DFT results

According to DFT (r2SCAN), the (10-11) surface of TaMnGe in P-62m has a surface energy of 2.2 J/m2.

At the hybrid DFT (HSE06) level, AcH3 in Fm-3m shows a calculated smallest direct band-gap energy E_g,dir of 1.49 eV.

At the r2SCAN+rVV10 level, LaCuTeSe in P21/c shows a crystal density of 6.86 g/cm^3, a ΔE vs. competing phases of -10 meV per atom and a cohesion energy of 4.79 eV per atom.

According to r2SCAN, at 300 K with vibrations, K₂EuWO₄(PO₄) in Ibca, No. 73 has a vibrationally corrected r²SCAN volume at 300 K of 16.63 Å^3/atom. When it is measured, the volume is 16.31 Å³/atom (293 K, diffraction).